Simulation summary

Compound	Space group	System	Theory	Remark	Result	experimental value
zinc-blende CdSe (110)	-	thickness t = 13.2 Å	DFT (PBE)	-	average nearest-neighbour interatomic distance 2.644 angstrom; slab thickness d between the centres of the outermost atoms 11.36 angstrom; minimum atomic pair distance r_min 2.619 angstrom	-
Ge1 Mo1 O6 Sr1	P312, No. 149	-	HSE06@PBE	-	calculated bandgap 3.67 eV	-
Ge1 La1 Pt1 (110)	I4_1md, No. 109	thickness t = 4.5 Å	DFT (PBE)	-	workfunction 2.90 eV	-
oP10-CrB4	-	-	PET-OMat-S (machine-learned potential)	-	mean atomic volume 7.4 Å³ per atom	CrB4 (Immm): volume 7.45 Å³/atom (diffraction)
F1 K1	-	(110) surface slab, roughly 11 Å in thickness, outermost K sites occupied by Na	DFT (r2SCAN)	-	calculated minimum direct energy gap 5.491 eV	-
Li1 Na1 O6 Ta2	R3, No. 146	-	rSCAN	doubtful: it includes the strain energy of another functional's geometry	energy of mixing ΔE_mix (reference states: LiTaO3 and NaTaO3, both in space group R3c) 18.58 meV per atom	-
Br1 H1 O1 Pb1	Pnma, No. 62	point defect v(Pb)[0], 32 atoms per supercell	HSE06@PBE	-	calculated largest gap near E_F 3.111 eV; calculated energy gap between occupied and unoccupied states 1.088 eV	-
Cd2 Hg1 Se1 Te2 (100)	I-4m2, No. 119	thickness t = 6.9 Å	DFT (PBE)	-	ionization potential (IP) 5.17 eV	-
Cs2Mg2Br3I3	P-6m2	-	BLYP+D3	-	E_f -2.10 eV atom⁻¹	-
ordered Mg0.5Hg0.5Te	P-4m2, No. 115	-	PET-OMat-S (machine-learned potential)	-	mean atomic volume 35.6 Å³ per atom	-
Co1 I4 Ni1	C2/m, No. 12	isolated sheet, 1L	rev-vdW-DF2	-	net magnetic moment μ 0.48 Bohr magnetons per atom	-
As1 Nb1 P1 Ta1 (010)	Imm2, No. 44	thickness t = 3.4 Å	DFT (PBE)	-	ionization potential (IP) 4.85 eV	-
CsCl-type CsBr	Pm-3m, No. 221	-	PBE+D3(BJ)	-	bulk modulus B 15 GPa	bulk modulus 16.7 GPa
Ga2 N4 Sc1 Y1	P2/m, No. 10	-	DFT (LDA)	-	theoretical density 6.325 g/cm^3; average nearest-neighbour interatomic distance 2.170 angstrom; a-axis lattice constant 5.291 angstrom; b 3.170 angstrom; c-axis lattice parameter 5.492 angstrom; cell angle beta (conventional cell) 110.2 degrees	-
AuCu3-type LaTl3	-	point defect Hg(Tl), sublattice concentration 1/24	optB88-vdW	doubtful: it includes the strain energy of another functional's geometry	substitution energy -0.03 eV	-
ferroelectric LiTaO3	R3c	Ti substituting for Ta, 1 in 8	DFT (r2SCAN)	doubtful	total spin magnetic moment of the cell 1 μ_B; maximum spin magnetic moment on a single atom 0.130 μ_B	-
Al1 Li4 O6 Ta1 (010)	Amm2, No. 38	thickness t = 15.5 Å	PBE0@PBE	-	calculated minimum direct energy gap 6.179 eV	-
RuCoAl2	P21	-	PET-OMat-S (machine-learned potential)	without LO-TO splitting	highest phonon wavenumber at q = 0 (without LO–TO splitting) 404 cm⁻¹	-
Mg2Cd2I5Cl3	-	sheet	HSE06@PBE	-	calculated bandgap 3.05 eV	-
BiSbTe3	-	sheet	DFT (PBEsol)	-	ionization potential (IP) 5.13 eV	-
Janus PtSSe	P3m1	sheet, 4 layers	DFT (PBEsol)	doubtful	workfunction 5.60 eV	-
quaternary Heusler VFeCoAl	F-43m	neutral Co-on-Fe antisite, 32-atom cell, from the pure elements	MACE-MPA-0 (machine-learned potential)	-	energy of formation -0.13 eV	-
Ni3 Ru1 Si8	Pm-3m, No. 221	-	DFT (r2SCAN)	doubtful: it includes the strain energy of another functional's geometry	E_f -0.37 eV atom⁻¹	-
As2 In3 P1 (010)	Imm2, No. 44	thickness t = 6.4 Å	PW91	-	calculated bandgap 0.55 eV	bulk As2 In3 P1 (alloy, F-43m): band gap 0.7 eV (0 K, transmission edge and photoluminescence)
As1 In3 P1 Sb1 (100)	Imm2, No. 44	thickness t = 10.9 Å	DFT (r2SCAN)	-	calculated minimum direct energy gap 0.825 eV	-
O2 Si1	C2, No. 5	point defect Al(Si) (site 2 of 4), x_Al = 25%	DFT (PBE)	-	total spin magnetic moment of the cell 1 μ_B; maximum spin magnetic moment on a single atom 0.227 μ_B	-
D011 NiAl3 (010)	-	thickness t = 3.7 Å	DFT (r2SCAN)	doubtful: it includes the strain energy of another functional's geometry	specific surface energy 1.84 J m-2	-
InAlSbBi	R3m	(11-20) surface, 9.2 Å film	WC	-	ionization potential (IP) 4.55 eV	-
NiCu2	Immm	-	EAM (force field)	-	mean atomic volume 11.7 Å³ per atom	-
Mg1 Nb2 O5	Cmcm, No. 63	-	MACE-MPA-0 (machine-learned potential)	-	mean atomic volume 12.6 Å³ per atom	-
wittichenite Cu3BiS3	-	-	PET-OMAD-S (machine-learned potential)	-	E_f -0.25 eV atom⁻¹	formation enthalpy -209.9 kJ/mol (powder, 298 K, EMF with solid electrolyte)
Se2 Te2 V1 W1	P-6m2, No. 187	point defect Sb(Se), sublattice concentration 1/8	optB86b-vdW	doubtful: it includes the strain energy of another functional's geometry	substitution energy 1.83 eV	-